LaPtSbO6 in P312, #149, (10-10) in-plane biaxial strain of -1.6% / HSE06 / average volume per atom: 13.6 A^3/atom
C2H5N3O3 in Cc, #9 / rVV10 / average volume per atom: 8.3 A^3/atom; vs measured: volume 8.42 Å³/atom (77 K, diffraction)
FeCo2Ga in Fm-3m, #225, at 3 GPa / BEEF-vdW / average volume per atom: 11.6 A^3/atom; vs measured: FeCo2Ga (Fm-3m) at ambient pressure: volume 11.80 Å³/atom (diffraction)
Ba2ZrGeO6 in P4/mmm, #123, P4/mmm site ordering, fraction of unlike pairs = 67% / MACE-MPA-0 (machine-learned potential) / average volume per atom: 13.9 A^3/atom
VWB4 in Pmmm, #47, uniaxially strained by -2% along [100] / PET-MAD-S 1.6 (machine-learned potential) / average volume per atom: 8.1 A^3/atom
TiMo in P4/nmm, #129 / r²SCAN / average volume per atom: 16.1 A^3/atom
ordered Mg0.5Cd0.25Zn0.25Te in I-42m, #121, (001) in-plane biaxial strain of -2% / PBEsol / average volume per atom: 31.7 A^3/atom
cubic perovskite TlNiF3 in Pm-3m / PBEsol+U / average volume per atom: 13.6 A^3/atom
TaAu8 in I4/mmm, #139 / EAM (force field) (remark: doubtful: it relaxed to a cell whose proportions differ from the given one's by over 8%) / average volume per atom: 17.5 A^3/atom
α-TiAu, uniaxially strained by +1.6% along [001] / r2SCAN-L / average volume per atom: 17.1 A^3/atom; vs measured: unstrained TiAu (Pm-3m): volume 17.23 Å³/atom (diffraction)
ScNiNS in P4/mmm, #123 / PBEsol / average volume per atom: 12.6 A^3/atom
CsK2Ag3C6 in C2/m, #12 / r²SCAN / average volume per atom: 26.4 A^3/atom
SnSSe in Pm, #6 / r2SCAN+D3(BJ) / average volume per atom: 24.8 A^3/atom
NbAl6 in C2/m, #12, uniaxially strained by -0.8% along [001] / r²SCAN / average volume per atom: 16.3 A^3/atom
C6HF5O in Cc, #9, uniaxially strained by -2% along [100] / r2SCAN+D3(BJ) / average volume per atom: 11.0 A^3/atom; vs measured: unstrained C6HF5O (Cc): volume 12.02 Å³/atom (292 K, diffraction)
CoPdB2 in Pmc21, #26 / SevenNet-l3i5 (machine-learned potential) / average volume per atom: 9.3 A^3/atom
NaGaTe2 in P-4m2, -0.5% biaxial strain in the (001) plane / vdW-DF-C09 / average volume per atom: 33.9 A^3/atom
AuAgCl6 in P312, +2.25% biaxial strain in the (0001) plane / PET-MAD-S 1.6 (machine-learned potential) / average volume per atom: 24.4 A^3/atom
Pd8Sn3 in C2/m, #12, uniaxially strained by +3% along [100] / r²SCAN / average volume per atom: 16.3 A^3/atom
Pt in R-3m, #166 / MS-PBEl / average volume per atom: 15.0 A^3/atom; vs measured: Pt (Fm-3m): volume 15.08 Å³/atom (diffraction)
MoRu12 in Im-3, #204 / PBEsol / average volume per atom: 13.9 A^3/atom
Ba4AgAu2Bi in R3m, #160, R3m site ordering, fraction of unlike pairs = 50% / PET-OMat-S (machine-learned potential) / average volume per atom: 35.6 A^3/atom
AgAu3Hg4S4 in P-1, #2, (100) in-plane biaxial strain of +1.5% / r²SCAN / average volume per atom: 25.2 A^3/atom
RuCo4Al5 in P4/mmm / BEEF-vdW / average volume per atom: 12.1 A^3/atom
Al2Se3 in Pna21, -0.8% uniaxial strain along [100] / PET-OMAD-S+D3(BJ) (machine-learned potential) / average volume per atom: 20.6 A^3/atom; vs measured: unstrained Al2Se3 (Cc): volume 24.63 Å³/atom (diffraction)
AsS in P63mc, #186 / rev-vdW-DF2 / average volume per atom: 24.3 A^3/atom; vs measured: AsS (P21/c): volume 24.99 Å³/atom (293 K, diffraction)
La2TbAg in Imm2, #44 / PBEsol (remark: not the ground state) / average volume per atom: 28.6 A^3/atom
La3Au2Sn4 in C2/m, #12 / r²SCAN / average volume per atom: 28.2 A^3/atom
La2SbSe in R-3m, #166 / PBEsol / average volume per atom: 30.4 A^3/atom
BaIn2O4 in R-3m, #166 / HSE06+D3 / average volume per atom: 17.0 A^3/atom; vs measured: BaIn2O4 (P21/c): volume 14.68 Å³/atom (diffraction)
HfZr2N2 in Immm / HSE06 / average volume per atom: 14.3 A^3/atom
C3HBrTe3 in P21/c, at 4 GPa / rVV10 / average volume per atom: 20.3 A^3/atom